First-principles data

When MgGa2O4 (Cmcm) is calculated with TASK, the calculated Eg (direct) is 4.888 eV.

When orthorhombic sodium bismuth titanate (NaBiTi2O6) (Imm2) is calculated with DD-RSH-CAM+SOC, the calculated Eg (direct) is 4.475 eV. Experimentally, Bi0.5Na0.5TiO3 (rhombohedral perovskite, R3c) has a band gap of 3.3 eV.